compound, symmetry, case, measured, theory, mean atomic volume [Å³ per atom]
marcasite-type iron diselenide, #58, biaxially strained by +2% in the (010) plane, "unstrained FeSe2 (Pnnm): volume 16.52 Å³/atom (198 K, diffraction)", GGA-PBE, 17.3